Calculated properties

SevenNet-0 (machine-learned potential) predicts that BaSrHfNbO6 in Pmmm (remark: without LO-TO splitting) has a maximum zone-center phonon frequency (no LO-TO splitting) of 675 cm^-1. PET-OMat-S (machine-learned potential) predicts that the hafnium titanium niobium silicide HfTiNb2Si4 in Pm (remark: without LO-TO splitting) has a maximum zone-center phonon frequency (no LO-TO splitting) of 440 cm^-1. PBE+rVV10L gives L12 La3In in Pm-3m (remark: without LO-TO splitting) a maximum zone-center phonon frequency (no LO-TO splitting) of 104 cm^-1. DFT (PBE) predicts that an isolated sheet of GeSSe (uniaxially strained in-plane by +2.4%, normal to a shortest lattice vector) (remark: without LO-TO splitting) has a maximum zone-center phonon frequency (no LO-TO splitting) of 346 cm^-1. MACE-MPA-0 (machine-learned potential) predicts that Zr3GeO8 in P-43m (remark: without LO-TO splitting) has a maximum zone-center phonon frequency (no LO-TO splitting) of 712 cm^-1. DFT (PBE) gives HfZr3S8 in P-4m2 (remark: without LO-TO splitting) a maximum zone-center phonon frequency (no LO-TO splitting) of 364 cm^-1. DFT (PBE) gives InBNAs in P3m1 (remark: without LO-TO splitting) a maximum zone-center phonon frequency (no LO-TO splitting) of 887 cm^-1. SevenNet-0+D3(BJ) (machine-learned potential) gives the sodium bismuth hafnium oxide NaBiHf2O6 in P4/mmm (remark: without LO-TO splitting) a maximum zone-center phonon frequency (no LO-TO splitting) of 767 cm^-1. SevenNet-l3i5 (machine-learned potential) predicts that AgSn3 intermetallic in Cmmm (remark: without LO-TO splitting) has a maximum zone-center phonon frequency (no LO-TO splitting) of 96 cm^-1. MACE-MPA-0 (machine-learned potential) predicts that AuAgIn3 intermetallic in C2 (remark: without LO-TO splitting) has a maximum zone-center phonon frequency (no LO-TO splitting) of 132 cm^-1. DFT (PBEsol) predicts that dhcp Al (6 GPa) (remark: without LO-TO splitting) has a maximum zone-center phonon frequency (no LO-TO splitting) of 365 cm^-1. DFT (PBE) gives the tantalum niobium carbide TaNb3C4 in Pm-3m (remark: without LO-TO splitting) a maximum zone-center phonon frequency (no LO-TO splitting) of 584 cm^-1. MACE-MPA-0 (machine-learned potential) predicts that SiGe in R-3m (remark: without LO-TO splitting) has a maximum zone-center phonon frequency (no LO-TO splitting) of 406 cm^-1. When Si0.5Ge0.5 (diamond-type random alloy, Fd-3m) is measured, the highest zone-centre phonon is 490 cm⁻¹ (film, 300 K, Raman scattering). CHGNet 0.3.0 (machine-learned potential) gives δ-HfN (6 GPa) (remark: without LO-TO splitting) a maximum zone-center phonon frequency (no LO-TO splitting) of 265 cm^-1. GFN1-xTB (tight binding) gives Sn2Ge5C in R3m (remark: without LO-TO splitting) a maximum zone-center phonon frequency (no LO-TO splitting) of 592 cm^-1. DFT (PBE) predicts that wurtzite CdS (4 GPa) (remark: without LO-TO splitting) has a maximum zone-center phonon frequency (no LO-TO splitting) of 308 cm^-1. Experimentally, CdS (F-43m) has a highest zone-centre phonon of 246 cm⁻¹ (film, 4.1 nm, 100 K, in situ resonant Raman). PET-OMAD-S (machine-learned potential) predicts that the hafnium zirconium nitride Hf3Zr3N4 in C2/m (remark: without LO-TO splitting) has a maximum zone-center phonon frequency (no LO-TO splitting) of 535 cm^-1. MACE-MPA-0 (machine-learned potential) predicts that ScPO4 in I-4 (on the lattice of AlPO4) (remark: without LO-TO splitting) has a maximum zone-center phonon frequency (no LO-TO splitting) of 985 cm^-1. DFT (PBEsol) gives ideal beta-cristobalite SiO2 (biaxial ε∥ = -1%, (111) plane) (remark: without LO-TO splitting) a maximum zone-center phonon frequency (no LO-TO splitting) of 1209 cm^-1. In the lab, unstrained SiO2 (P42/mnm) shows a highest zone-centre phonon of 966.2 cm⁻¹ (Raman). DFT (r2SCAN) gives the aluminum cadmium indium oxide AlCdInO4 in R3m (7.5 GPa) (remark: without LO-TO splitting) a maximum zone-center phonon frequency (no LO-TO splitting) of 730 cm^-1. DFT (PBE) gives an isolated sheet of NbSSe (isotropic in-plane strain of +1.5%) (remark: without LO-TO splitting) a maximum zone-center phonon frequency (no LO-TO splitting) of 350 cm^-1. DFT-LDA predicts that TeSe3 in P4/mmm (+1.6% uniaxial strain along [001], other dimensions held) (remark: without LO-TO splitting) has a maximum zone-center phonon frequency (no LO-TO splitting) of 172 cm^-1. MACE-MPA-0+D3(BJ) (machine-learned potential) predicts that B2NAs in P-4m2 (biaxial ε∥ = -1%, (110) plane) (remark: doubtful: it relaxed to a cell whose proportions differ from the given one's by over 8%; without LO-TO splitting) has a maximum zone-center phonon frequency (no LO-TO splitting) of 792 cm^-1. DFT (PBEsol) predicts that the tantalum niobium arsenide TaNbAs2 in Imm2 (biaxial ε∥ = +0.5%, (001) plane) (remark: without LO-TO splitting) has a maximum zone-center phonon frequency (no LO-TO splitting) of 272 cm^-1. PET-OMAD-S (machine-learned potential) predicts that the tin zinc sulfide Sn4ZnS5 in I4/mmm (remark: without LO-TO splitting) has a maximum zone-center phonon frequency (no LO-TO splitting) of 309 cm^-1. PET-OMat-S (machine-learned potential) predicts that the indium aluminum nitride InAlN2 in P3m1 (biaxial ε∥ = +2%, (0001) plane) (remark: without LO-TO splitting) has a maximum zone-center phonon frequency (no LO-TO splitting) of 678 cm^-1. PBEsol+D3(BJ) gives InAlPSb in Pmm2 (remark: without LO-TO splitting) a maximum zone-center phonon frequency (no LO-TO splitting) of 390 cm^-1. DFT (PBE) predicts that the hafnium tin oxide HfSn3O8 in C2/m (remark: without LO-TO splitting) has a maximum zone-center phonon frequency (no LO-TO splitting) of 721 cm^-1. DFT-LDA gives alpha-NiS ((0001) plane strained biaxially by +3.6%, remaining dimensions unchanged) (remark: without LO-TO splitting) a maximum zone-center phonon frequency (no LO-TO splitting) of 275 cm^-1. Measurements on unstrained NiS (R3m) find a highest zone-centre phonon of 370 cm⁻¹ (Raman). SevenNet-l3i5 (machine-learned potential) gives the hafnium titanium vanadium nitride HfTi3VN5 in R3m (remark: without LO-TO splitting) a maximum zone-center phonon frequency (no LO-TO splitting) of 604 cm^-1. PET-MAD-S 1.6+D3(BJ) (machine-learned potential) predicts that the indium gallium aluminum nitride InGaAlN3 in P3m1 (remark: without LO-TO splitting) has a maximum zone-center phonon frequency (no LO-TO splitting) of 781 cm^-1. PET-OMat-S (machine-learned potential) predicts that the aluminum gallium nitride Al3GaN4 in Pm-3m (12 GPa) (remark: without LO-TO splitting) has a maximum zone-center phonon frequency (no LO-TO splitting) of 707 cm^-1.